Calculated properties

Al1 Cu1 Ti2 (Pmmm, orthorhombic) by EAM (force field) (remark: doubtful: it relaxed to a cell whose proportions differ from the given one's by over 8%) -> volume per atom 16.1 Å³ per atom
Nb3Sb (Pm-3n), +0.8% uniaxial strain along [001] by PET-OMat-S (machine-learned potential) -> volume per atom 18.9 Å³ per atom; vs measured: unstrained Nb3Sb (Pm-3n): volume 18.24 Å³/atom (diffraction)
Co1 Pd3 Pt4 Si8 (Pm, monoclinic) by PET-OMat-S (machine-learned potential) -> volume per atom 14.8 Å³ per atom
Ge1 N8 Si4 Sn1 (Pm, monoclinic), (001) plane strained biaxially by +2.4% by PET-OMAD-S (machine-learned potential) -> volume per atom 12.0 Å³ per atom
Ba1 Hf4 O12 Pb1 Sr2 (I4/mmm, tetragonal), (001) plane strained biaxially by -0.5% by PBE -> volume per atom 14.2 Å³ per atom
Al3 As2 Sb1 (I-4m2, tetragonal) by PW91 -> volume per atom 25.5 Å³ per atom
Ca1 Si2 (P4132, cubic) by PBEsol -> volume per atom 21.0 Å³ per atom; vs measured: Ca1 Si2 (P-3m1): volume 22.25 Å³/atom (diffraction)
Mo4 N5 Zr1 (Immm, orthorhombic) by PET-MAD-S 1.6 (machine-learned potential) -> volume per atom 10.6 Å³ per atom